Task: estimate the r²SCAN result for NiMn2O4 (P4122).
Answer: calculated band gap Eg 0.89 eV

Task: estimate the an optimally tuned hybrid (PBE-based, with a spin-orbit correction) result for PbHfO4 (I41/a).
Answer: calculated difference between the minimum direct gap and the fundamental gap with the optimally tuned hybrid functional 0.00 eV

When Li2ZrO3 (C2/c) is measured, the smallest direct gap is 5.5 eV (powder, UV-vis diffuse reflectance).
Task: estimate the HSE result for monoclinic lithium zirconium oxide (C2/c).
Answer: calculated band gap Eg 5.52 eV

Task: estimate the PBEsol+U+V (U and V by linear response) result for Cs2MnFeCl6 (P-3m1) (element: Fe).
Answer: PBEsol+U+V max. site moment 4.47 μ_B